Calculated properties

Q: What does TM give for In₂Pb₃O₆ (No. 139)?
A: The enthalpy of formation is -1.25 eV/atom.

Q: What does rev-vdW-DF2 give for PtMo₃S₇Te (No. 6) ([100] axis strained uniaxially by +2.4%)?
A: The strain energy Es is 4.796 meV per atom and the uniaxial tensile stress (negative in compression) is 3.272 GPa.

Task: estimate the MACE-MPA-0 (machine-learned potential) result for Ti₃Hf₃Y₄O₁₈ (No. 8) (remark: without LO-TO splitting).
Answer: highest-frequency Γ mode without LO–TO splitting 866 1/cm

Q: What does hybrid DFT (HSE06) give for Ag3VF7 (Cm)?
A: The highest spin magnetic moment among all atomic sites is 0.967 Bohr magnetons.

Q: What does DFT (r2SCAN) give for Sc2Hf6AsP3 (Amm2)?
A: The N(E) within ~0.4 eV of EF is 0.598 states/eV per atom.

Task: estimate the DFT-PBEsol result for NbN (Fm-3m).
Answer: calculated bandgap 0.00 eV
In experiments on it, the band gap is 0 eV (δ, cubic, a metal, no gap).

Task: estimate the r²SCAN+D3(BJ)-ATM result for C16H4Cl4N4 (P-1) (+1% biaxial strain in the (010) plane) (remark: doubtful).
Answer: hole effective mass (harmonic mean over directions) 1.186 m_e

Q: What does hybrid DFT (HSE06) give for Bi₃Mg₄K (No. 166)?
A: The cell volume per atom is 32.3 Å^3/atom.

Task: estimate the DFT-PBEsol result for In₄AuNi₇ (No. 187).
Answer: cell volume per atom 14.3 Å^3/atom

Q: What does SevenNet-l3i5 (machine-learned potential) give for GaRuCl₆ (No. 148)?
A: The arithmetic mean of the Voigt and Reuss shear moduli is 23.77 GPa, the Hill-averaged Young's modulus is 58.93 GPa, the elastic constant C11 is 62.37 GPa, the elastic constant C12 is 16.52 GPa, the elastic constant C13 is 26.85 GPa and the elastic constant C33 is 80.15 GPa.

Q: What does DFT (LDA) give for La2MnCuSi4 (Amm2) (remark: doubtful: it includes the strain energy of another functional's geometry)?
A: The enthalpy of formation is -0.59 eV/atom.

Q: What does MACE-MPA-0 (machine-learned potential) give for Al₄AgNi₂ (No. 166)?
A: The bulk modulus B0 is 81 GPa.

Q: What does LDA+SOC give for Pt₃Co (No. 65)?
A: The magnetic moment per atom is 0.66 μ_B/atom.
Measurements on Co0.25Pt0.75 (Pm-3m) find a saturation moment per atom of 0.7 μB.

Q: What does r²SCAN+D3(BJ) give for Sn₄GeSSe₉ (No. 8) (remark: doubtful)?
A: The average electron effective mass is 0.43 m_e.

Q: What does DFT (r2SCAN) give for Nb₃TiGe₂Sn₂ (No. 156)?
A: The cell volume per atom is 19.7 Å^3/atom.

Task: estimate the DFT (r2SCAN) result for HfAlIr2 (Fm-3m).
Answer: N(E) within ~0.2 eV of EF 0.868 states/eV per atom and avg. Fermi velocity vF 3.374 10⁵ m/s

Task: estimate the DFT (LDA) result for Pb₂BaTe₂Se (No. 71).
Answer: arithmetic mean of the Voigt and Reuss shear moduli 21.09 GPa, Hill-averaged Young's modulus 54.99 GPa, Voigt-Reuss-Hill Poisson ratio ν_VRH 0.303, isotropic aggregate VP 3.201 km s⁻¹ and transverse elastic wave velocity in the polycrystal 1.700 km s⁻¹

Task: estimate the DFT-PBEsol result for CuV₇ (No. 229).
Answer: cell volume per atom 12.7 Å^3/atom

Task: estimate the vdW-DF-C09 result for CoPSe₄ (No. 12) (remark: doubtful).
Answer: average electron effective mass 3.28 m_e

Q: What does DFT (r2SCAN) give for LuY₃La₂O₉ (No. 156) ((101̄0) biaxial strain, ε = -0.8%)?
A: The cell volume per atom is 14.3 Å^3/atom.

Task: estimate the HSE06+D3(BJ) result for HoSBr (No. 59) (in the unit cell of HoSI).
Answer: highest spin magnetic moment among all atomic sites 3.951 Bohr magnetons

Q: What does PBEsol+DMFT give for Ag2CoSnS4 (I-4) (+0.5% biaxial strain in the (001) plane)?
A: The largest persistent d-electron local moment in the paramagnet is 2.777 Bohr magnetons and the largest instantaneous d-shell magnetic moment is 2.832 Bohr magnetons.

Q: What does DFT (r2SCAN) give for ordered Ga₀.₆Al₀.₄As (No. 119) ([100] axis strained uniaxially by -1.5%)?
A: The hole effective mass (harmonic mean over directions) is 0.193 m_e, the strain energy Es is 2.039 meV per atom and the uniaxial tensile stress (negative in compression) is -1.880 GPa.

Task: estimate the v2-sregTM result for MnB₄ (No. 71) (under biaxial strain of +2.4% in the (100) plane, other dimensions fixed).
Answer: magnetic moment per atom 0.12 μ_B/atom

Q: What does BLYP give for Ca2Au5Al2 (P4/mmm) (remark: doubtful)?
A: The N(E) within ~0.2 eV of EF is 0.486 states/eV per atom.

Q: What does optB86b-vdW give for InScS₂ (No. 160) (pressure: 2 GPa) (remark: doubtful: the gap is so narrow that the bands may be crossed or inverted)?
A: The calculated bandgap is 0.14 eV.

Q: What does SevenNet-0 (machine-learned potential) give for GaCa₂AgTe₄ (No. 121)?
A: The cell volume per atom is 38.1 Å^3/atom.

Task: estimate the r²SCAN+D3(BJ) result for SeBr3 (Cm) (on the lattice of TeBr3) (remark: doubtful).
Answer: hole effective mass (harmonic mean over directions) 3.054 m_e

Task: estimate the DFT-PBEsol result for CuCo₂Ca₂O₅ (No. 38).
Answer: magnetic moment per atom 0.34 μ_B/atom

Q: What does r²SCAN+D3(BJ) give for Ga₂BPAs₂ (No. 44) ((001) biaxial strain, ε = +1%)?
A: The cell volume per atom is 18.7 Å^3/atom.

Task: estimate the hybrid DFT (HSE06) result for Co₈W₂NbTa (No. 156).
Answer: enthalpy of formation 0.51 eV/atom

Task: estimate the PET-OMat-S+D3(BJ) (machine-learned potential) result for C₁₅H₁₀O₂ (No. 2) (pressure: 0.5 GPa) (remark: without LO-TO splitting).
Answer: highest-frequency Γ mode without LO–TO splitting 3170 1/cm